DFT results

compound, symmetry, case, experimental value, theory, remark, result
YBiO3, C2/c, at 300 K, -, DFT-r2SCAN, -, phononic part of the thermal conductivity for heat flow along the crystallographic a axis 2.6 W/(m·K); κph ∥ b 2.2 W/(m·K); c-axis phonon thermal conductivity kph 2.1 W/(m·K)
LaGa3(BO3)4, "R32, no. 155", -, -, DFT-r2SCAN, -, maximum longitudinal piezoelectric modulus e 1.04 C m⁻²; longitudinal piezoelectric d constant maximised over direction 9.5 pC/N; maximum piezoelectric strain constant in shear 20.5 pC/N; abs(dh) 0.0 pC/N; effective g33 along the optimum direction 75.5 mV m/N; largest squared electromechanical coupling coefficient for thickness vibration 3.0 %
FeSbSe, "P2_1/c, no. 14", -, -, DFT-r2SCAN, without LO-TO splitting, highest phonon wavenumber at q = 0 (without LO–TO splitting) 321 cm⁻¹
Ba2Bi2Si4O13, "C2/c, no. 15", evaluated at temperature T = 600 K, -, DFT-r2SCAN, -, 50% quantile of the κL-weighted phonon frequency distribution for a 100 nm grain size 44 cm⁻¹; 90% quantile of the κL-weighted phonon frequency distribution for a 100 nm grain size 422 cm⁻¹
Sr2CoO2Cl2, I4/mmm, at 600 K, -, r2SCAN+U, -, phononic part of the thermal conductivity 1.9 W/(m·K); isotopically pure lattice thermal conductivity 2.0 W/(m·K); κL at 100 nm grain size 1.7 W/(m·K); thermal diffusivity due to phonons 0.87 mm²/s; volumetric heat capacity at constant volume 2.25 MJ/(m³ K); anharmonic phonon linewidth as a percentage of phonon frequency (weighted by heat capacity) 7.2
Ag5F7, P-1, -, -, DFT-r2SCAN, has imaginary modes; without LO-TO splitting, highest phonon wavenumber at q = 0 (without LO–TO splitting) 386 cm⁻¹
BiScO3, "R3c, no. 161", -, -, DFT-r2SCAN, signs depend on the cell's orientation, SHG coefficient d33 -7.31 pm/V; SHG coefficient d31 -6.23 pm/V; SHG coefficient d22 0.14 pm/V
Li2MnSnS4, Pc, -, -, r2SCAN and HSE06, -, 44 component of the elastic stiffness tensor in Voigt notation 16.9 GPa; 55 component of the elastic stiffness tensor in Voigt notation 15.9 GPa; 66 component of the elastic stiffness tensor in Voigt notation 14.2 GPa; 15 component of the elastic stiffness tensor in Voigt notation 0.2 GPa; 25 component of the elastic stiffness tensor in Voigt notation 0.1 GPa; 35 component of the elastic stiffness tensor in Voigt notation 0.3 GPa
Al(IO3)3, "P6_3, no. 173", evaluated at temperature T = 300 K, -, DFT-r2SCAN, -, cubic anharmonic force as a percentage of the harmonic force at classical thermal displacements 15; 4ph percentage of the scattering rate of heat-carrying modes 8; 100 × κC/(κP + κC) 12
double perovskite Ca2AlTaO6, -, free carriers (electrons), -, r2SCAN+SOC, -, thermopower S with 1e+18 carriers/cm³ at 600 K -713 μV K⁻¹; thermopower S with 1e+19 carriers/cm³ at 600 K -516 μV K⁻¹; thermopower S with 1e+20 carriers/cm³ at 600 K -322 μV K⁻¹; thermopower S with 1e+21 carriers/cm³ at 600 K -151 μV K⁻¹
chalcopyrite-type AgFeS2, -, -, -, r2SCAN and HSE06, -, maximum longitudinal piezoelectric modulus e 0.18 C m⁻²; longitudinal piezoelectric d constant maximised over direction 4.6 pC/N; maximum piezoelectric strain constant in shear 8.7 pC/N; abs(dh) 0.0 pC/N; effective g33 along the optimum direction 45.2 mV m/N; largest squared electromechanical coupling coefficient for thickness vibration 0.4 %
Li2HfO3, "C2/c, no. 15", p-type carriers, -, r2SCAN+SOC, -, thermopower S with 1e+18 carriers/cm³ at 600 K 769 μV K⁻¹; thermopower S with 1e+19 carriers/cm³ at 600 K 571 μV K⁻¹; thermopower S with 1e+20 carriers/cm³ at 600 K 378 μV K⁻¹; thermopower S with 1e+21 carriers/cm³ at 600 K 211 μV K⁻¹
corkite (PbFe3(PO4)(SO4)(OH)6), -, -, -, r2SCAN+U, -, formation energy -1.62 eV/atom
Ca2Mg2As2O, "I4/mmm, no. 139", -, -, DFT-r2SCAN, -, mean on-site force constant Φii of Ca 88 N/m; mean on-site force constant Φii of Mg 106 N/m; mean on-site force constant Φii of As 104 N/m; mean on-site force constant Φii of O 133 N/m
SnS, "Cmcm, no. 63", -, "SnS (Pnma): electronic permittivity 19 (single crystal, along b, 300 K, oscillator fit to polarised far-infrared reflectivity); SnS (orthorhombic): refractive index 3.6 (single crystal, infrared, extrapolated to zero wavelength, excluding lattice and free-carrier parts, infrared reflection)", DFT-HSE06, -, electronic contribution to the dielectric constant 7.11; index of refraction (n) 2.67; optical birefringence 0.888; electronic zero-frequency reflectivity R(0) 0.206; electronic part of the polarisability (αel) 9.60 Å³ per formula unit
Cu2InAlSe3S, P1, at 300 K, -, DFT-r2SCAN, -, median mean free path of heat carriers 170 nm; median vg of heat-carrying phonons 2.4 km/s; median τph (heat carriers) 69 ps